DFT results

We ran HSE06 on KOH (P21/c) and found that its calculated smallest direct gap is 5.45 eV.
We ran G₀W₀@r2SCAN on Zn3As2 (P42/nmc, No. 137) (based on the r2SCAN crystal structure) and found that its calculated smallest direct gap is 0.57 eV. Experimentally, Zn3As2 (I41/acd) has a band gap of 1.0 eV.
We ran r2SCANh on manganosite (MnO) (at the r2SCAN+U geometry) and found that its calculated smallest direct gap is 3.29 eV.
When Zn2Mo3O8 (P63mc, No. 186) (at the r2SCAN+U geometry) is calculated with PBE0, the calculated smallest direct gap is 3.68 eV. Experiment gives it a smallest direct gap of 1.9 eV (single crystal, photoelectrochemical photocurrent spectrum).
When CsBiGeS4 (P21/c, No. 14) is calculated with LAK, the calculated smallest direct gap is 2.69 eV.
We ran rev-vdW-DF2 on CaZnOS (P63mc, No. 186) and found that its calculated smallest direct gap is 2.72 eV. Experimentally, it has a band gap of 3.7 eV (experimental value quoted from Sambrook et al. 2007).
We ran G₀W₀@r2SCAN on Ba3ThSe7 (Imm2) (on the r2SCAN+rVV10 structure) and found that its calculated smallest direct gap is 2.31 eV.
When In6S7 (P21/m, No. 11) (based on the r2SCAN crystal structure) is calculated with G₀W₀@r2SCAN, the calculated smallest direct gap is 1.11 eV. In experiments on it, the band gap is 0.75 eV (intrinsic dark conductivity).
When K3SmGa3B12S12I (P6322, No. 182) (based on the r2SCAN crystal structure) is calculated with an optimally tuned hybrid (remark: 4f levels left out), the calculated smallest direct gap is 4.36 eV. As measured, it has an optical gap of 2.35 eV (diffuse reflectance).
We ran HSEsol on CaB4O7 (P21/c, No. 14) and found that its calculated smallest direct gap is 7.54 eV.
We ran HSE06, corrected for spin-orbit coupling on Tl2BiP2S7 (C2/c, No. 15) and found that its calculated smallest direct gap is 2.47 eV.
We ran HSE06, corrected for spin-orbit coupling on defect chalcopyrite HgIn2Se4 and found that its calculated smallest direct gap is 1.35 eV. In the lab, it shows a band gap of 1.58 eV (experimental column of Table 2).
When RbPb2Br5 (I4/mcm, No. 140) (geometry: r2SCAN-rVV10) is calculated with PBE0, the calculated smallest direct gap is 4.64 eV. In the lab, RbPb2Br5 (I4/mcm) shows an optical gap of 3.42 eV (polarized optical absorption edge).
When CsSbSe2 (P21/c, No. 14) is calculated with PBEsol, the calculated smallest direct gap is 1.42 eV.
We ran r2SCAN on CaCuP2O7 (P21/c) and found that its calculated smallest direct gap is 1.57 eV.
When RbAg2SbS4 (P3221, No. 154) is calculated with HSE06, corrected for spin-orbit coupling, the calculated smallest direct gap is 1.95 eV.
We ran HSEsol on K2AgIn3Se6 (C2/c, No. 15) and found that its calculated smallest direct gap is 2.05 eV.
When FeGa3 (P42/mnm, No. 136) (based on the r2SCAN crystal structure) is calculated with HSE06, the calculated smallest direct gap is 1.54 eV.
When RbBa2P5O15 (Pc) is calculated with rVV10, the calculated smallest direct gap is 4.95 eV.
We ran G₀W₀@HSE06 on Rb4Ge(P2Se6)2 (Pca21, No. 29) (geometry: r2SCAN-rVV10) and found that its calculated smallest direct gap is 3.00 eV.
We ran HSE06+D3 on orthorhombic FeSi2 and found that its calculated smallest direct gap is 1.87 eV. Experimentally, it has a smallest direct gap of 0.85 eV (β).
When RbFeMo2O8 (P-3m1) is calculated with B3LYP, the calculated smallest direct gap is 3.89 eV.
We ran B3LYP on AgInTe2 (I-42d) (on the r2SCAN+rVV10 structure) and found that its calculated smallest direct gap is 1.18 eV. Measurements on it find a smallest direct gap of 1.12 eV (300 K, absorption).
When B1 NaH is calculated with revTPSS, the calculated smallest direct gap is 5.21 eV.